First-principles data

Task: estimate the rev-vdW-DF2 result for β-NbON.
Answer: ρ_calc 6.34 g/cc and decomposition energy (negative if stable) -47 meV/atom

Q: What does DFT-r2SCAN give for CaPtGa3 (I4mm)?
A: The ρ_calc is 7.65 g/cc, the decomposition energy (negative if stable) is 26 meV/atom, the cohesive energy per atom is 3.98 eV per atom and the total density of states (TDOS) at EF is 0.37 per eV per atom.

Task: estimate the PBE0 result for γ-Ca₂GeO₄.
Answer: mean atomic volume 14.5 A^3/atom
Experimentally, it has a volume of 14.46 Å³/atom (295 K, diffraction).

Task: estimate the Boltzmann equation in PET-OMat, on a structure that the potential relaxed and DFT didn't result for RbGdS2 (R-3m) (temperature: 300).
Answer: relative weight of the Wigner coherence term in κ_lat at room temperature (BTE with an ML interatomic potential) 2.37 %, relative contribution of four-phonon processes to the scattering of heat-carrying modes at room temperature, from the Boltzmann transport equation with a machine-learned potential 12.6 %, Λ at κ_cum/κL = 0.5 (MLP-based phonon BTE, 300 K) 21.2 nm, 300 K lattice thermal conductivity (LTC) along a from the Peierls–Boltzmann equation using a machine-learned potential 3.69 W/m-K, κph,b (300 K, MLIP + BTE) 3.69 W/m-K and MLIP-based BTE lattice thermal conductivity along c at room temperature 1.96 W/m-K

Task: estimate the DFT-r2SCAN result for CaAg10Al2 (Fmmm).
Answer: phonon-limited resistivity at room temperature along the most conductive direction (r2SCAN, with any spin-orbit correction) 10.11 micro-ohm cm

Task: estimate the r²SCAN+U result for ludwigite-type Ni₂CrO₅B.
Answer: ρ_calc 5.17 g/cc and decomposition energy (negative if stable) -42 meV/atom

Task: estimate the DFT-HSE06 result for CaZnS₂ (calcium zinc sulfide) (Pmn2₁).
Answer: theoretical direct band gap 2.92 eV

Task: estimate the Boltzmann equation in r²SCAN, with Ga's mass set to 27 result for Y₂GaS (yttrium gallium sulfide) (Cmcm) (temperature: 300, mass of: Ga, mass: 27.0) (remark: without scattering by electrons; metallic, and in good metals electrons carry most of the heat; the lattice part leaves out scattering by electrons, so may be too high).
Answer: κl,b (300 K, BTE, r2SCAN, mass substitution on one element) 8.98 W/m-K and c-axis lattice thermal conductivity at room temperature from the Boltzmann transport equation in r2SCAN with the atomic mass of one element altered 13.58 W/m-K

Task: estimate the r²SCAN with independent particles and HSE06's gap, where absorption reaches 1 per μm result for GaAlSb₂ (gallium aluminum antimonide) (R3m).
Answer: photon energy at which the absorption coefficient reaches 1 μm⁻¹ 1.09 eV

Q: What does r²SCAN+rVV10 give for Sn₅Te₄S (R3m)?
A: The mean atomic volume is 30.1 A^3/atom.

Task: estimate the Boltzmann equation in PET-OMat, on a structure that the potential relaxed and DFT didn't result for calcite-type VBO₃ (temperature: 300).
Answer: average phonon linewidth-to-frequency ratio at room temperature from the Boltzmann transport equation with a machine-learned interatomic potential 0.64 %, relative weight of the Wigner coherence term in κ_lat at room temperature (BTE with an ML interatomic potential) 1.63 %, relative contribution of four-phonon processes to the scattering of heat-carrying modes at room temperature, from the Boltzmann transport equation with a machine-learned potential 4.5 % and Λ at κ_cum/κL = 0.5 (MLP-based phonon BTE, 300 K) 39.6 nm

Task: estimate the DFT-r2SCAN result for langasite-type NbGa₃Ba₃Si₂O₁₄.
Answer: κph,a (300 K, r2SCAN BTE) 2.37 W/m-K, lattice thermal conductivity along the b axis at room temperature (BTE, r2SCAN) 2.37 W/m-K, κL along c at room temperature (r2SCAN-BTE) 3.55 W/m-K, r2SCAN BTE mean free path Λ50 at 50% thermal conductivity accumulation at room temperature 38.4 nm, κL (avg., isotopically pure, 300 K, r2SCAN-BTE) 2.77 W/m-K and four-phonon scattering fraction for heat-carrying modes at room temperature from the Boltzmann transport equation with r2SCAN 8.6 %

Q: What does AMSET without the carriers' screening of phonons (r²SCAN's bands fitted to HSE06's, with spin-orbit coupling) give for CaZn2P2 (P-3m1)?
A: The μe (AMSET, 600 K) is 48 cm²/(V s), the AMSET power factor at 600 K and optimal electron doping is 29.3 μW/(cm K²), the n-type Seebeck coefficient S (10¹⁹ cm⁻³, 600 K, AMSET) is -395 μV/K, the peak dimensionless figure of merit for electron carriers at 600 K with an assumed phonon thermal conductivity κph is 0.94, the AMSET-calculated n-type mobility at 600 K along the axis with the second-highest mobility is 67 cm²/(V s) and the intrinsic electron–polar-phonon scattering rate at 600 K is 96.5 per ps.

Task: estimate the DFT-r2SCAN result for Sc₄TaRu₅ intermetallic (R3̄m).
Answer: ρ_calc 8.93 g/cc, decomposition energy (negative if stable) 2 meV/atom, cohesive energy per atom 6.20 eV per atom and total density of states (TDOS) at EF 0.57 per eV per atom

Q: What does r²SCAN+rVV10 give for AgAl₅Te₈ (silver aluminum telluride) (P4̄2m)?
A: The r2SCAN Boltzmann-transport lattice thermal conductivity κl along the best-conducting direction at room temperature is 3.52 W/m-K.

Q: What does HSEsol give for Zn3Al2Te6 (R3)?
A: The optical dielectric constant is 7.21, the minimum optical phonon frequency at q = 0 is 44 cm^-1 and the maximum phonon frequency ω_max at Γ (with NAC) is 330 cm^-1.

Task: estimate the a model fitted to full electron-phonon transport (PBEsol, on bands fitted to HSE06's) result for LiCd₂InS₄ (lithium cadmium indium sulfide) (Cm).
Answer: maximum power factor S²σ with electrons as carriers 3.4 μW/(cm K²)

Q: What does Boltzmann equation in r²SCAN give for AgTa₃O₈ (silver tantalum oxide) (P2₁/c)?
A: The coherence fraction κC/(κP + κC) at room temperature from r2SCAN BTE calculations is 23.82 %, the κL,max/κL,min at room temperature (r2SCAN, BTE) is 2.05, the lattice thermal conductivity along the least conductive direction at room temperature (BTE, r2SCAN) is 1.64 W/m-K, the mean relative phonon linewidth at room temperature (BTE, r2SCAN) is 2.42 % and the average κL (r2SCAN, 300 K) is 2.43 W/m-K.

Q: What does r²SCAN+rVV10 give for Sr₂Y₃Te₆ (strontium yttrium telluride) (C2/m)?
A: The ρ_calc is 5.26 g/cc, the decomposition energy (negative if stable) is 13 meV/atom, the cohesive energy per atom is 4.70 eV per atom and the total density of states (TDOS) at EF is 0.29 per eV per atom.

Q: What does DFT-r2SCAN give for Fe₂SrOS₂ (Pmmn)?
A: The E_form is -1.50 eV per atom.

Task: estimate the vdW-DF3-opt2 result for InGeS (R3̄m).
Answer: E_form -0.35 eV per atom

Task: estimate the linear response in PBEsol result for Li₅Ag intermetallic (C2/m).
Answer: λ 0.39

Q: What does DFT-r2SCAN give for InHgAsSe (R3m)?
A: The mean atomic volume is 29.0 A^3/atom.

Task: estimate the ensemble Monte Carlo (on r²SCAN's valleys corrected by HSE06, with an input set by hand) result for MgGeP2 (I-42d) (bands: hse06, direction: fastest, kelvin: 300, field: 100, length: 50, screening: 0.0169, height: 0.09) (remark: with an input chosen by hand).
Answer: electron drift mobility in the field direction from Monte Carlo simulation 240 cm²/(V s)